Simulation summary

Cs1 O4 Rb2 Tc1 (I$\bar{4}$); r²SCAN-L; average volume per atom 22.0 Å^3/atom
Mo1 Ni2 Ru3 (Amm2); DFT (PBEsol); average volume per atom 12.8 Å^3/atom
Al1 N2 Nb3 (P6$_{3}$/mmc); r2SCAN meta-GGA; average volume per atom 13.1 Å^3/atom
CrBiTe2 (R-3m); DFT (PBEsol); average volume per atom 28.2 Å^3/atom
Pb1 Rb1 Te2 (I4/mcm); DFT (PBEsol); average volume per atom 35.9 Å^3/atom
Au2 In1 Mn1 (Pmmm); DFT (PBEsol); average volume per atom 17.3 Å^3/atom
Co3 Cu2 Ni1 (P4mm), +1% biaxial strain in the (001) plane; r2SCAN meta-GGA; average volume per atom 11.1 Å^3/atom
Ga4 Hf1 Ti2 (Immm), at 16 GPa; HISS; average volume per atom 14.7 Å^3/atom
D019 V$_{3}$Sn, -0.5% biaxial strain in the (0001) plane; SG4; average volume per atom 15.0 Å^3/atom [experiment: unstrained V3Sn (P63/mmc): volume 15.99 Å³/atom (diffraction)]
B2 RuGa (Pm$\bar{3}$m); TM; average volume per atom 13.5 Å^3/atom [experiment: volume 13.64 Å³/atom (diffraction)]
C4 Hf1 Nb1 Si2 (P3m1); PET-OMat-S (machine-learned potential); average volume per atom 12.9 Å^3/atom
Al1 As4 In4 Sb1 (Imm2); GAM; average volume per atom 30.8 Å^3/atom
hexagonal tungsten monocarbide (P$\bar{6}$m2); HSE06 hybrid DFT; average volume per atom 10.3 Å^3/atom [experiment: volume 10.38 Å³/atom (300 K, diffraction)]
Hf1 Mg1 Pt1 Zn1 (P4/nmm); PET-OMat-S (machine-learned potential); average volume per atom 17.5 Å^3/atom
Hf1 Pb1 Rb2 Se4 (P$\bar{1}$), P2/m order; PET-MAD-S 1.6 (machine-learned potential); average volume per atom 30.4 Å^3/atom
HfZr3O8 (I-42m); PET-OMat-S (machine-learned potential); average volume per atom 11.5 Å^3/atom
Ca4 Se3 (R$\bar{3}$m), +1.5% biaxial strain in the (11-20) plane; DFT (PBEsol); average volume per atom 28.6 Å^3/atom
Mo3 Re1 Sn4 W4 (Amm2), +0.75% biaxial strain in the (100) plane; HSE06 hybrid DFT; average volume per atom 18.5 Å^3/atom
Mn2AgAl3 (P4/mmm); WC; average volume per atom 13.8 Å^3/atom
Ag1 Au3 Cu3 In1 (P$\bar{6}$m2), at 3 GPa; MACE-MPA-0 (machine-learned potential); average volume per atom 16.1 Å^3/atom
Cs1 H1 I2 (I4/mcm), -1% uniaxial strain along [100]; DFT (PBEsol); average volume per atom 40.5 Å^3/atom
Nb2Pd2GeSi (Pmc21); DFT (PBEsol); average volume per atom 15.2 Å^3/atom
VF$_{3}$ (vanadium trifluoride) (Pm$\bar{3}$m), spins parallel; DFT-LDA; average volume per atom 13.6 Å^3/atom [experiment: VF3 (R-3c): volume 12.95 Å³/atom (diffraction)]
Au2HgSiSSe3 (Cm); DFT (PBEsol) (remark: doubtful: it relaxed to a cell whose proportions differ from the given one's by over 8%); average volume per atom 23.6 Å^3/atom